praseodymium pentaphosphide (PrP5) [P21/m] / DD-r²SCANH (remark: 4f levels left out) / computed band gap 0.6 eV
barium tellurite (BaTeO3) [P21/m] / HSE06 / computed band gap 3.9 eV [expt.: band gap 3.7 eV (powder, diffuse reflectance)]